Simulation summary

We ran DFT (PBEsol) on magnesium indium chloride (MgInCl5) (space group Immm) and found that its mean electron mass is 0.34 electron masses.
When mercury zinc sulfide (HgZn3S4) (space group P3m1) (+1% biaxial strain in the (0001) plane) is calculated with TASK, the mean electron mass is 0.24 electron masses.
When CsHgGaF6 (space group P312) is calculated with OFR2, the mean electron mass is 0.74 electron masses.
We ran HSE06+D3 on C11H24Cl6In2Te2 (space group P-1) and found that its mean electron mass is 1.57 electron masses.
We ran DFT (r2SCAN) on aluminum copper fluoride (AlCuF6) (space group R-3) (remark: doubtful) and found that its mean electron mass is 6.15 electron masses.
When CdCuAgSiS4 (space group I-4) is calculated with GAM, the mean electron mass is 0.23 electron masses.
We ran mBEEF on RbFr3BrCl3 (space group Amm2) and found that its mean electron mass is 0.40 electron masses.
When SnCd2Se3S (space group Cm) (+1.2% uniaxial strain along [001]) is calculated with hybrid DFT (HSE06), the mean electron mass is 0.20 electron masses.
We ran DFT (r2SCAN) on Al6N2P3As (space group Cm) (remark: doubtful) and found that its mean electron mass is 0.32 electron masses.
When GaIn2Se2S (space group P3m1) (+2.4% shear strain between [1-100] and [0001]) is calculated with rev-vdW-DF2, the mean electron mass is 0.07 electron masses.
We ran DFT (PBEsol) on CaSbO3 (space group C2/m) (on the lattice of SrSbO3) and found that its mean electron mass is 0.46 electron masses.
When Na3BrI2 (space group Imm2) is calculated with DFT (r2SCAN), the mean electron mass is 0.38 electron masses.
When BaCuSbTe3 (space group P21/m) is calculated with SG4, the mean electron mass is 0.19 electron masses.
When HfWO5 (space group Pm) (+2% biaxial strain in the (001) plane) is calculated with DFT (r2SCAN) (remark: doubtful), the mean electron mass is 1.12 electron masses.
We ran DFT (LDA) on C7H6ClN3O4S2 (space group P1) (+0.5% biaxial strain in the (001) plane) (remark: doubtful) and found that its mean electron mass is 4.94 electron masses.
When rubidium magnesium copper telluride (RbMgCuTe2) (space group I-4m2) is calculated with DFT (LDA), the mean electron mass is 0.15 electron masses.
When Cd2Ag3PO6 (space group C2/m) is calculated with r2SCAN-L, the mean electron mass is 0.33 electron masses.
When CaAg2S2 (space group P-3m1) (at 5 GPa) is calculated with DFT (PBEsol), the mean electron mass is 0.17 electron masses.
When RhTeCl (space group C2/m) (+1.2% shear strain between [001] and [010]) is calculated with r2SCAN+rVV10 (remark: doubtful), the mean electron mass is 0.47 electron masses.
We ran hybrid DFT (HSE06) on H4Hg2N2BrCl (space group Pmm2) (-2.4% biaxial strain in the (001) plane) and found that its mean electron mass is 0.49 electron masses.
We ran r2SCAN+rVV10 on La2ScInO6 (space group C2/m) and found that its mean electron mass is 1.29 electron masses.
When Bi2O2Se (space group I4/mmm) (+1.5% uniaxial strain along [100], other dimensions held) is calculated with hybrid DFT (HSE06), the mean electron mass is 0.18 electron masses. When unstrained Bi2O2Se (I4/mmm) is measured, the electron mass is 0.13 m_e (in the basal plane, Shubnikov-de Haas oscillations).
We ran MGGAC on rubidium barium cadmium selenide (Rb2BaCd2Se4) (space group C2/m) and found that its mean electron mass is 0.31 electron masses.
We ran r2SCAN+D3(BJ) on CS2 (space group P42/mnm) (at 0.5 GPa) (remark: doubtful) and found that its mean electron mass is 1.08 electron masses.
When chalcopyrite ZnSiP2 (space group I-42d) (-1.6% biaxial strain in the (001) plane) is calculated with hybrid DFT (HSE06), the mean electron mass is 0.31 electron masses. In the lab, unstrained ZnSiP2 (I-42d) shows an electron mass of 0.11 m_e (300 K, Hall effect).
When CuPt-ordered Ga2PAs is calculated with DFT (r2SCAN), the mean electron mass is 0.13 electron masses.
When C12H12As2S2 (space group P-1) (at 3 GPa) is calculated with HSE06+D3, the mean electron mass is 0.99 electron masses.
When In4SiC4 (space group P63mc) is calculated with TASK (remark: doubtful: the gap is so narrow that the bands may be inverted), the mean electron mass is 0.06 electron masses.
When BeCN2 (space group I-42d) (+0.75% biaxial strain in the (001) plane) is calculated with hybrid DFT (HSE06), the mean electron mass is 0.85 electron masses.
When Si3Bi4 (space group P-43m) is calculated with DFT (r2SCAN) (remark: doubtful: the gap is so narrow that the bands may be inverted), the mean electron mass is 0.26 electron masses.
When zinc beryllium cadmium selenide (Zn2BeCd3Se6) (space group P3m1) is calculated with hybrid DFT (HSE06), the mean electron mass is 0.14 electron masses.
We ran DFT (LDA) on N (space group C2/c) (at 4 GPa) and found that its mean electron mass is 1.52 electron masses.